Computed values

Calculations on BaGdPt2 (Pmmn, no. 59) with r²SCAN yield an atomic volume of 26.3 A^3/atom.
With r²SCAN, we obtain for VMn2CoSb2 (P-4m2) an atomic volume of 17.8 A^3/atom.
Calculations on Ga2SnS5 (Imm2, no. 44) with r²SCAN+rVV10 yield an atomic volume of 23.1 A^3/atom.
With r²SCAN, we obtain for TaAs (I41md) an atomic volume of 17.3 A^3/atom.
With r²SCAN, we obtain for Ti2Nb3Ge3 (P63/mcm, no. 193) (spin-unpolarized) an atomic volume of 16.3 A^3/atom.
With r²SCAN+D4, we obtain for Cu2HfBr6 (R-3, no. 148) an atomic volume of 27.1 A^3/atom.
Calculations on gadolinium monosulfide (GdS) (Fm-3m, no. 225) with r²SCAN yield an atomic volume of 21.8 A^3/atom.
With r²SCAN, we obtain for PaAl4 (Cmmm, no. 65) an atomic volume of 18.6 A^3/atom.
With r²SCAN, we obtain for BaMgAg2 (Cmcm, no. 63) an atomic volume of 27.8 A^3/atom.
Calculations on 1T-niobium disulfide with optB86b-vdW yield an atomic volume of 19.0 A^3/atom.
Calculations on Pd2ZrAl (R-3m, no. 166) with r²SCAN yield an atomic volume of 17.0 A^3/atom.
With HSE06+D3, we obtain for copper(I) tetraiodomercurate(II) (Cu2HgI4) (P-42m, no. 111) an atomic volume of 31.4 A^3/atom. When it is measured, the volume is 32.40 Å³/atom (diffraction).
With r²SCAN+rVV10, we obtain for PbZn2TiO6 (R3, no. 146) an atomic volume of 11.1 A^3/atom.
With r²SCAN, we obtain for double perovskite Na2LiAlH6 an atomic volume of 9.6 A^3/atom.
With r²SCAN, we obtain for Ir3Ga (I4/mmm, no. 139) an atomic volume of 14.2 A^3/atom.
With r²SCAN, we obtain for Li2BaCaH6 (P4/mmm, no. 123) an atomic volume of 11.2 A^3/atom.